DFT results

DFT-PBE predicts that the (010) surface of TiV3O8 in Immm (9.7 Å film) has a workfunction of 5.6 eV.

DFT-r2SCAN gives a two-dimensional structure of FeSe in #129 (2 layers) (remark: doubtful) a workfunction of 4.5 eV. When FeSe (P4/nmm) is measured, the work function is 5.05 eV (on the (001) face, by laser photoemission, on a cleaved crystal).

DFT-PBEsol gives a (0 1 0)-oriented surface of Zr2CSi in #26 (10.1 Å film) a workfunction of 3.9 eV.

vdW-DF2 predicts that a (1 1 0)-oriented surface of AuCu2Al in #47 (4.4 Å film) has a workfunction of 4.7 eV.

DFT-r2SCAN gives a (0 1 0)-oriented surface of CoNiSi2 in #26 (11.7 Å film) a workfunction of 4.2 eV.

DFT-r2SCAN gives a (0 0 1)-oriented surface of Ni3Sn2Sb2 in #12 (15.3 Å film) a workfunction of 4.5 eV.

DFT-PBEsol gives a (1 0 1)-oriented surface of CuO in #131 (10.1 Å film) a workfunction of 5.5 eV. As measured, CuO (C2/c) has a work function of 5.34 eV (photoelectric threshold of semiconductor, surface possibly not fully clean).

DFT-r2SCAN predicts that the (100) surface of NiAl in C2/m (10.7 Å film) has a workfunction of 4.5 eV. Measurements on NiAl (CsCl structure (B2), Pm-3m) find a work function of 4.81 eV ((110) face, photoemission low-energy cutoff).